DFT results

Ag2CuIn in P-6m2 by PET-OMAD-S (machine-learned potential) (remark: without LO-TO splitting) → highest-frequency Γ mode without LO–TO splitting 209 cm^-1
zinc-blende HgSe, 8 GPa by GGA-PBEsol (remark: without LO-TO splitting) → highest-frequency Γ mode without LO–TO splitting 162 cm^-1 [measured: HgSe (F-43m) at ambient pressure: highest zone-centre phonon = 133 cm⁻¹ (90 K, Raman scattering)]
AlAg$_{2}$Sc in No. 225 by PET-OMAD-S (machine-learned potential) (remark: without LO-TO splitting) → highest-frequency Γ mode without LO–TO splitting 236 cm^-1
L11 CuPt, ε_[0001] = +1.5%, uniaxial by EAM (force field) (remark: without LO-TO splitting) → highest-frequency Γ mode without LO–TO splitting 234 cm^-1
wurtzite ZnS, +0.75% isotropic strain within the (0001) plane by LDA (remark: without LO-TO splitting) → highest-frequency Γ mode without LO–TO splitting 346 cm^-1 [measured: unstrained ZnS (F-43m): highest zone-centre phonon = 276.9 cm⁻¹ (inelastic neutron scattering at room temperature)]
rutile SnO$_{2}$ in No. 136, 3 GPa by GGA-PBEsol (remark: without LO-TO splitting) → highest-frequency Γ mode without LO–TO splitting 752 cm^-1 [measured: SnO2 (rutile, P42/mnm) at ambient pressure: highest zone-centre phonon = 779.2 cm⁻¹ (powder, Raman)]
diamond cubic Sn by GGA-PBEsol (remark: without LO-TO splitting) → highest-frequency Γ mode without LO–TO splitting 183 cm^-1 [measured: Sn (alpha (diamond cubic), Fd-3m): highest zone-centre phonon = 196.7 cm⁻¹ (film, 300 K, Raman mapping)]
tetragonal MgF$_{2}$, 6 GPa by GGA-PBEsol (remark: without LO-TO splitting) → highest-frequency Γ mode without LO–TO splitting 542 cm^-1 [measured: MgF2 (rutile, P42/mnm) at ambient pressure: highest zone-centre phonon = 511.2 cm⁻¹ (single crystal, 300 K, Raman spectroscopy)]
AlGaSb$_{2}$ in No. 115, 6 GPa by GGA-PBEsol (remark: without LO-TO splitting) → highest-frequency Γ mode without LO–TO splitting 359 cm^-1
NaTl-type GaLi, -1% isotropic strain within the (001) plane by GGA-PBEsol (remark: without LO-TO splitting) → highest-frequency Γ mode without LO–TO splitting 372 cm^-1
InLiO$_{2}$ in No. 141 by PET-OMAD-S (machine-learned potential) (remark: without LO-TO splitting) → highest-frequency Γ mode without LO–TO splitting 555 cm^-1
SnCuPdSb in No. 156 by GGA-PBEsol (remark: without LO-TO splitting) → highest-frequency Γ mode without LO–TO splitting 225 cm^-1
Bi$_{2}$YO$_{4}$F in No. 123 by PET-OMat-S (machine-learned potential) (remark: without LO-TO splitting) → highest-frequency Γ mode without LO–TO splitting 541 cm^-1
TiTaW2 in P4/mmm by GGA-PBE (remark: without LO-TO splitting) → highest-frequency Γ mode without LO–TO splitting 258 cm^-1
In$_{2}$PAs in No. 115 by GGA-PBEsol (remark: without LO-TO splitting) → highest-frequency Γ mode without LO–TO splitting 296 cm^-1
MgGeN$_{2}$ in No. 122 by PET-OMAD-S+D3(BJ) (machine-learned potential) (remark: without LO-TO splitting) → highest-frequency Γ mode without LO–TO splitting 745 cm^-1